DFT results

r2SCAN+U run on NiCu₂SiO₅ (C2/c) finished: volume = 10.5 Å³/atom
r2SCAN+rVV10 run on Bi₂YO₄I (P4/mmm) finished: volume = 18.2 Å³/atom [experiment: volume 18.14 Å³/atom (diffraction)]